Computed values

layered lithium niobite; DFT (LDA); V/N: 9.2 Å³ per atom [experimental value: volume = 9.66 Å³/atom (diffraction)]
CuAgSe4O10 (P-1); LDA+U; V/N: 12.5 Å³ per atom
AgAlSiO4 (I-4, #82); optB86b-vdW; V/N: 13.6 Å³ per atom
K2YO6Br (Fm-3m, #225); MACE-MPA-0 (machine-learned potential); V/N: 13.7 Å³ per atom
Mg6SnPbNF (F-43m, #216); SevenNet-0 (machine-learned potential); V/N: 18.0 Å³ per atom
RbAgS (P-6m2); MS2; V/N: 27.1 Å³ per atom
SrAlInSnO6 (R3, #146); r2SCAN+D3(BJ)-ATM; V/N: 12.1 Å³ per atom
KPbSeI (R3m); rMS-RPBEl; V/N: 38.4 Å³ per atom
Y2ZnAl3 (P63/mmc, #194); vdW-DF3-opt2; V/N: 19.6 Å³ per atom
CuHg2InTeS3 (P1, #1); MACE-MPA-0 (machine-learned potential); V/N: 26.7 Å³ per atom
La2HfZn3In6 (C2/m, #12); PET-MAD-S 1.6 (machine-learned potential); V/N: 23.3 Å³ per atom
HfTiNb2Ge2 (I4mm, #107); DFT-PBEsol; V/N: 17.2 Å³ per atom
CaSn3Se4 (Cmmm, #65); CAM-B3LYP; V/N: 28.2 Å³ per atom
Sr2HfSe4 (I4/mmm, #139); MACE-MPA-0 (machine-learned potential); V/N: 29.7 Å³ per atom
silver indium selenide (AgInSe2) (P3m1, #156); PET-OMat-S (machine-learned potential); V/N: 29.3 Å³ per atom [experimental value: AgInSe2 (I-42d): volume = 27.00 Å³/atom (diffraction)]
cadmium metagermanate ilmenite; DFT-r2SCAN; V/N: 11.3 Å³ per atom [experimental value: CdGeO3 (C2/c): volume = 13.41 Å³/atom (diffraction)]